| compound | space group | system | expt. | theory | result |
|---|---|---|---|---|---|
| MoTaN$_{2}$ | Pmm2 | - | - | PET-OMat-S (machine-learned potential) | Hill shear modulus 187.8 GPa; Hill-averaged Young's modulus 478.8 GPa; Poisson's ratio from the Hill-averaged bulk and shear moduli 0.275; polycrystalline longitudinal elastic wave velocity v$_{l}$ 7.102 km/s; isotropic aggregate V$_{S}$ 3.959 km/s; Debye characteristic temperature from elastic data 598.2 K |
| B1 RbCl | - | - | shear modulus = 7.8 GPa, Young's modulus = 19.73 GPa (NaCl structure, polycrystal, 298 K, Voigt-Reuss-Hill average of single-crystal constants, from single-crystal elastic constants), C11 = 36.4 GPa (295 K), C12 = 6.2 GPa (rock salt, single crystal), C44 = 4.65 GPa (NaCl structure, single crystal, 298 K, adiabatic, ultrasonic), Poisson's ratio = 0.3 (polycrystal, 298 K) | PET-OMAD-S (machine-learned potential) | Hill shear modulus 8.41 GPa; Hill-averaged Young's modulus 21.54 GPa; single-crystal elastic constant C11 37.85 GPa; single-crystal elastic constant C12 5.57 GPa; single-crystal elastic constant C44 5.27 GPa; Poisson's ratio from the Hill-averaged bulk and shear moduli 0.280 |
| InB$_{3}$N$_{4}$ | P$\bar{4}$3m | - | - | DFT-PBEsol | Hill shear modulus 150.3 GPa; Hill-averaged Young's modulus 382.0 GPa; single-crystal elastic constant C11 457.2 GPa; single-crystal elastic constant C12 187.6 GPa; single-crystal elastic constant C44 161.7 GPa |
| AlScN$_{2}$ | P$\bar{4}$m2 | - | - | DFT-PBEsol | Hill shear modulus 58.11 GPa; Hill-averaged Young's modulus 156.4 GPa; single-crystal elastic constant C11 295.4 GPa; single-crystal elastic constant C12 66.02 GPa; single-crystal elastic constant C13 143.9 GPa |
| brucite (MgH$_{2}$O$_{2}$) | - | P = 6 GPa | MgH2O2 (P-3m1) at ambient pressure: shear modulus = 33.4 GPa (Brillouin elastic constants); MgH2O2 (brucite (CdI2-type, trigonal), P-3m1) at ambient pressure: C12 = 44.4 GPa (single crystal, 300 K, Brillouin spectroscopy); MgH2O2 (brucite, trigonal, P-3m1) at ambient pressure: C11 = 156.7 GPa (single crystal, 300 K, Brillouin scattering), C13 = 12 GPa (single crystal, 300 K, Brillouin scattering) | PBE+D3(BJ) | Hill shear modulus 58.09 GPa; Hill-averaged Young's modulus 143.6 GPa; single-crystal elastic constant C11 201.9 GPa; single-crystal elastic constant C12 64.49 GPa; single-crystal elastic constant C13 38.83 GPa |
| WRuN | P4/nmm | - | - | PET-MAD-S 1.6 (machine-learned potential) | Hill shear modulus 119.9 GPa; Hill-averaged Young's modulus 321.5 GPa; single-crystal elastic constant C11 642.6 GPa; single-crystal elastic constant C12 238.1 GPa; single-crystal elastic constant C13 221.1 GPa; single-crystal elastic constant C33 440.5 GPa |
| antifluorite Mg$_{2}$Ge | Fm$\bar{3}$m | - | shear modulus = 46.9 GPa (single crystal, isotropic average of measured single-crystal elastic constants), C11 = 117.9 GPa (sound velocities), C12 = 23 GPa (sound velocities), C44 = 47 GPa (single crystal, 298 K, adiabatic) | PET-OMAD-S (machine-learned potential) | Hill shear modulus 35.30 GPa; Hill-averaged Young's modulus 85.25 GPa; single-crystal elastic constant C11 95.55 GPa; single-crystal elastic constant C12 25.04 GPa; single-crystal elastic constant C44 35.34 GPa; Poisson's ratio from the Hill-averaged bulk and shear moduli 0.207 |
| Pb$_{4}$Te$_{3}$Se | Pm$\bar{3}$m | - | - | DFT (LDA) | Hill shear modulus 29.86 GPa; Hill-averaged Young's modulus 75.10 GPa; Poisson's ratio from the Hill-averaged bulk and shear moduli 0.258; polycrystalline longitudinal elastic wave velocity v$_{l}$ 3.292 km/s; isotropic aggregate V$_{S}$ 1.881 km/s; Debye characteristic temperature from elastic data 196.5 K |
| antifluorite Na2S | Fm-3m | -3% biaxial strain in the (110) plane | - | DFT-PBEsol | Hill shear modulus 19.01 GPa; Hill-averaged Young's modulus 48.31 GPa; energy difference ΔE with respect to the unstrained lattice 8.734 meV/atom; half-trace of the in-plane stress tensor (compression negative) -1.994 GPa; Poisson's ratio from the Hill-averaged bulk and shear moduli 0.270 |
| hexagonal Li3Sb | P63/mmc | - | - | PET-OMAD-S (machine-learned potential) | Hill shear modulus 23.10 GPa; Hill-averaged Young's modulus 54.62 GPa; single-crystal elastic constant C11 73.63 GPa; single-crystal elastic constant C12 15.42 GPa; single-crystal elastic constant C13 1.56 GPa; single-crystal elastic constant C33 74.22 GPa |
| Nb$_{2}$TaB$_{6}$ | R$\bar{3}$m | - | - | DFT-PBE | Hill shear modulus 209.2 GPa; Hill-averaged Young's modulus 507.6 GPa; highest Γ-point phonon frequency of the simulation cell 799.9 cm⁻¹; ΔE$_{mix}$ vs. P6/mmm TaB$_{2}$ and P6/mmm NbB$_{2}$ -3.658 meV/atom; Poisson's ratio from the Hill-averaged bulk and shear moduli 0.213; polycrystalline longitudinal elastic wave velocity v$_{l}$ 8.156 km/s |
| β-cristobalite SiO$_{2}$ | I$\bar{4}$2d | +1.5% (001) biaxial strain | unstrained SiO2 (amorphous): Young's modulus = 69 GPa (298 K); unstrained SiO2 (amorphous, fused silica): shear modulus = 31.2 GPa (listed as c44 of the isotropic solid) | DFT-PBEsol | Hill shear modulus 28.43 GPa; Hill-averaged Young's modulus 59.55 GPa; single-crystal elastic constant C11 85.36 GPa; single-crystal elastic constant C12 -42.45 GPa; single-crystal elastic constant C13 12.10 GPa |